{"compound": "hexagonal close-packed Ir", "method": "PBEsol", "direction-averaged ω_p [eV]": 9.342, "ω_p (basal plane) [eV]": 8.626, "ω_p ∥ c [eV]": 10.63, "direction-averaged ρλ [10⁻¹⁶ Ω m²]": 3.842, "in-plane ρλ product [10⁻¹⁶ Ω m²]": 4.879, "ρλ along the c-axis [10⁻¹⁶ Ω m²]": 2.697, "measured": "Ir (Fm-3m): product of resistivity and mean free path = 3.8 10⁻¹⁶ Ω m² (film, 295 K, by Fuchs' model, Fuchs-Sondheimer fit of resistivity against thickness)"}
{"compound": "PtAu", "space_group": "P4/mmm", "system": "1/1 superlattice", "method": "rSCAN", "direction-averaged ω_p [eV]": 7.057, "ω_p (basal plane) [eV]": 7.312, "ω_p ∥ c [eV]": 6.517, "direction-averaged ρλ [10⁻¹⁶ Ω m²]": 8.085, "in-plane ρλ product [10⁻¹⁶ Ω m²]": 7.341, "ρλ along the c-axis [10⁻¹⁶ Ω m²]": 10.14}
{"compound": "CuPt", "space_group": "P4/mmm", "system": "1/1 superlattice", "method": "PBE", "direction-averaged ω_p [eV]": 6.521, "ω_p (basal plane) [eV]": 6.824, "ω_p ∥ c [eV]": 5.870, "direction-averaged ρλ [10⁻¹⁶ Ω m²]": 7.021, "in-plane ρλ product [10⁻¹⁶ Ω m²]": 6.241, "ρλ along the c-axis [10⁻¹⁶ Ω m²]": 9.358}